DFT results

| crystal | space group | system | functional | remark | result | experiment |
|---|---|---|---|---|---|---|
| CuYS2 | P2/m, No. 10 | - | r2SCAN+D3(BJ) | - | E_form -1.7 eV per atom | - |
| Al2LaCaSi2 | P-3m1, No. 164 | - | PBEsol | - | c33 76.69 GPa; c44 53.22 GPa; isotropically averaged Drude plasma energy 3.472 eV; intraband plasma frequency ωp (E ∥ ab) 3.639 eV; ħω_p,c 3.111 eV; (ρλ)_avg over directions 19.94 10⁻¹⁶ Ω m² | - |
| GaBAs2 | P-4m2, No. 115 | pressurized to 9 GPa | PBEsol | doubtful: two programs disagree under PBEsol | Tr(κL)/3 at 300 K 61.72 W m⁻¹ K⁻¹; lattice thermal conductivity κL along c at 300 K 51.71 W m⁻¹ K⁻¹; isotropic average of the lattice thermal conductivity tensor at 300 K in the absence of isotopic disorder 64.41 W m⁻¹ K⁻¹ | - |
| AlRu3Ta2 | Cmmm, No. 65 | - | SevenNet-l3i5 (machine-learned potential) | doubtful: it relaxed to a cell whose proportions differ from the given one's by over 8%; without LO-TO splitting | highest-frequency Γ mode without LO–TO splitting 269 cm-1 | - |
| L12 Ir3Nb | - | [111] axis strained uniaxially by +3% | r²SCAN | - | average volume per atom 15 Å³/atom | unstrained Ir3Nb (Pm-3m): volume 14.75 Å³/atom (diffraction) |
| SrGeF | R-3m | - | r²SCAN | without LO-TO splitting | highest-frequency Γ mode without LO–TO splitting 281 cm-1 | - |
| ZnIrF6 | R-3 | - | MACE-MPA-0 (machine-learned potential) | - | incompressibility 27 GPa | - |
| InCsSe2 | C2/c, No. 15 | - | PBEsol | - | average electronic part of the relative permittivity 4.718; zero-frequency electronic refractive index (directional average) 2.172 | - |
| La2Ge2Se | R-3m, No. 166 | with the lattice vectors of La2Ge2Te | HSE06 | - | lowest zone-center optical phonon frequency (negative if imaginary) 71.88 cm-1 | - |
| SnAl3Sr2 | R-3m, No. 166 | - | r²SCAN | - | average volume per atom 25 Å³/atom | - |
| magnesium gallate (MgGa2O4) | Cmcm, No. 63 | - | PBEsol | - | theoretical lowest direct band-gap energy E_dir 2.954 eV | - |
| Ga2Ca2Se5 | P-3m1, No. 164 | with the lattice vectors of Ca2Al2Se5 | evGW@r2SCAN | - | theoretical lowest direct band-gap energy E_dir 1.659 eV | - |